hexagonal dihafnium sulfide (Hf₂S) (P6₃/mmc), (101̄0) facet, film thickness 11.6 Å / PBEsol / work function Φ: 3.96 eV
TiGaSb (Fdd2), (100) surface, 5.3 Å film / PBE / work function Φ: 4.37 eV
WMo6 (C2/m), (001) surface, 15.7 Å film / RPBE / work function Φ: 3.11 eV
tetragonal CoNi₂Si₆(100) surface (I4/mmm), film thickness 3.8 Å / PBE / work function Φ: 4.44 eV
orthorhombic MoCo₂B₄(001) surface (Immm), film thickness 6.2 Å / LDA / work function Φ: 5.41 eV
calcium monosilicide (CaSi), (001) film, around 8 angstroms thick, outermost calcium swapped out for barium / PBEsol / work function Φ: 2.20 eV
orthorhombic GaAl(100) surface (Aem2), film thickness 4.6 Å / PBEsol / work function Φ: 4.43 eV
bcc Fe (Im-3m), (111) surface, 4.8 Å film / PBEsol / work function Φ: 4.07 eV [experimental value: work function = 4.81 eV ((111) face)]
hexagonal Zr₃C₂N(101̄0) surface (P6₃22), film thickness 9.7 Å / r²SCAN+SOC / work function Φ: 3.35 eV
orthorhombic tin (Sn) (Cmce), (001) facet, film thickness 6.5 Å / PBE / work function Φ: 4.12 eV [experimental value: Sn (A5, I41/amd): work function = 4.31 eV (photoelectric)]
delta′-niobium nitride(101̄0) surface (P6₃/mmc), film thickness 7.7 Å / r²SCAN+rVV10 / work function Φ: 3.72 eV [experimental value: NbN (phase not stated): work function = 3.92 eV]
hexagonal hafnium nitride (HfN) (P6₃/mmc), (101̄0) facet, film thickness 8.1 Å / PBE / work function Φ: 3.79 eV [experimental value: HfN (Fm-3m): work function = 3.7 eV]
orthorhombic TaWO₄(100) surface (Cmmm), film thickness 7.0 Å / PBE / work function Φ: 4.77 eV
WPt3 (I4/mmm), (100) surface, 5.9 Å film / PBE / work function Φ: 5.26 eV
tetragonal chromium disilicide (CrSi₂) (I4/mmm), (110) facet, film thickness 8.6 Å / PBEsol (remark: doubtful) / work function Φ: 4.36 eV [experimental value: CrSi2 (C40, P6222): work function = 3.9 eV]
hexagonal TiNbN₂(112̄0) surface (P6̄m2), film thickness 7.3 Å / PBE / work function Φ: 3.97 eV
MoP (P-6m2), (11-20) surface, 9.7 Å film / RPBE / work function Φ: 4.42 eV
β-tin-type indium antimonide(100) surface (I4̄m2), film thickness 5.8 Å / PBEsol+D3(BJ) / work function Φ: 4.41 eV [experimental value: InSb (F-43m): work function = 4.77 eV (300 K, photoelectric emission)]
RuNiSi4 (P4/mmm), (101) surface, 12.8 Å film / PBE / work function Φ: 4.97 eV
tetragonal indium bismuthide (InBi) (P4/nmm), (100) facet, film thickness 14.7 Å / PBEsol / work function Φ: 4.14 eV
tetragonal Mn₂NiAg(110) surface (P4/mmm), film thickness 6.1 Å / PBE / work function Φ: 4.30 eV
orthorhombic Co₂CSe(100) surface (Pmn2₁), film thickness 5.6 Å / PW91 / work function Φ: 5.06 eV
rock-salt yttrium arsenide(001) surface, film thickness 5.7 Å / WC / work function Φ: 3.87 eV
rhombohedral Sb (R-3m), (0001) surface, 14.7 Å film / PBEsol / work function Φ: 4.26 eV [experimental value: Sb (rhombohedral, R-3m): work function = 4.55 eV]
rutile rhodium dioxide(110) surface, film thickness 9.5 Å / PBEsol / work function Φ: 6.48 eV
ZrNb2CN2 (Immm), (010) surface, 9.0 Å film / r²SCAN+rVV10 (remark: doubtful: the k-mesh, or the interpolation on it, may be too coarse) / work function Φ: 2.81 eV
orthorhombic Ni₃Sn(100) surface (Pmmn), film thickness 8.4 Å / PBEsol / work function Φ: 4.85 eV
SrCu2Sb2 (P4/nmm), (110) surface, 9.0 Å film / WC / work function Φ: 3.88 eV
rhombohedral nickel carbide (Ni₃C) (R3̄c), (101̄0) facet, film thickness 3.9 Å / LDA / work function Φ: 4.74 eV
orthorhombic platinum silicide(001) surface, film thickness 6.0 Å / WC / work function Φ: 4.72 eV [experimental value: PtSi (Pnma): work function = 5.4 eV (300 K)]
rhombohedral TiTaCN(112̄0) surface (R3m), film thickness 6.1 Å / PBEsol / work function Φ: 3.93 eV
molybdenum ditelluride (MoTe₂), substitutional Bi on the Mo site (Bi_Mo) in a sheet, 8.33% Bi substitution / LDA / work function Φ: 4.85 eV